DFT results

formula & space group & system & theory & remark & ionization energy [eV] & lab value \\
\hline
ZnMoTeO$_6$ & #18 & (001) surface plane & r2SCAN+D4 & - & 8.14 & - \\
Ga$_4$SnO$_7$ & #31 & (210) surface plane & r2SCAN & - & 6.39 & - \\
iron orthotantalate & #13 & (11-1) surface plane & r2SCAN & - & 7.05 & - \\
dialuminum triselenide & #9 & (010) surface plane & r2SCAN & - & 5.92 & - \\
Li$_6$YN$_3$ & #12 & (100) surface plane & r2SCAN & - & 3.04 & - \\
NaHf2N3 & P63/mmc & (0001) surface & r2SCAN & - & 1.34 & - \\
BaBeHF$_3$ & #62 & (001) surface plane & r2SCAN & - & 6.35 & - \\
Na2LiSb & P63/mmc & (0001) surface & r2SCAN+rVV10 & - & 2.60 & - \\
B4AsP3 & I-42m & (102) surface & r2SCAN & - & 5.65 & - \\
Be$_5$Ge$_2$Si$_3$N$_{10}$ & #21 & (501) surface plane & r2SCAN & - & 6.29 & - \\
NaCl-type baria & - & (100) surface plane & r2SCAN & - & 3.21 & BaO (Fm-3m): ionisation energy 5 eV (photoemission threshold) \\
NdAlO3 & Imma & (121) surface & r2SCAN & 4f levels left out & 6.66 & - \\
Ba2Ta2O7 & Immm & (001) surface & r2SCAN & - & 4.66 & - \\
chalcopyrite Ga$_2$AsP & - & (110) surface plane & r2SCAN & - & 5.35 & - \\
Ga$_2$AlTe$_3$ & #12 & (20-1) surface plane & r2SCAN+rVV10 & - & 5.21 & - \\
Gd$_2$FeSbO$_7$ & #74 & (010) surface plane & r2SCAN+U & - & 5.52 & - \\
MoSi$_2$N$_4$ & #194 & (0001) surface plane & r2SCAN & - & 5.37 & - \\
CuVMoO$_6$ & #2 & (01-1) surface plane & r2SCAN+U+rVV10 & - & 6.34 & - \\
CuGaTeSe & #9 & (010) surface plane & r2SCAN+rVV10 & - & 5.09 & - \\
GeNb$_2$Te$_4$ & #2 & (001) surface plane & r2SCAN+rVV10 & - & 4.60 & - \\
silver indium pyrophosphate & #14 & (100) surface plane & r2SCAN & - & 6.91 & - \\
dilithium oxide & #62 & (001) surface plane & r2SCAN & - & 3.96 & - \\
SrZn$_2$P$_2$ & #164 & (10-11) surface plane & r2SCAN & - & 3.74 & SrZn2P2 (P-3m1): ionisation energy 5 eV (powder, photoelectron yield spectroscopy) \\
MgB2C2 & Pnnm & (100) surface & r2SCAN & - & 2.51 & - \\
SrPoO$_3$ & #33 & (010) surface plane & r2SCAN & - & 4.75 & - \\
NaGaSe$_2$ & #33 & (100) surface plane & r2SCAN+rVV10 & - & 5.60 & - \\
orthorhombic argentic fluoride & - & (100) surface plane & r2SCAN+rVV10 & - & 7.37 & - \\
Cs2La2Ti3O10 & P21/c & (100) surface & r2SCAN & - & 2.99 & - \\
TlAsS$_3$ & #71 & (110) surface plane & r2SCAN+rVV10 & - & 6.15 & - \\
lithium bismuthate & #52 & (111) surface plane & r2SCAN & - & 5.58 & - \\
caesium tellurate & #62 & (001) surface plane & r2SCAN+rVV10 & - & 5.82 & - \\
Ca$_9$Bi$_2$Te$_6$ & #36 & (130) surface plane & r2SCAN+rVV10 & - & 3.91 & - \\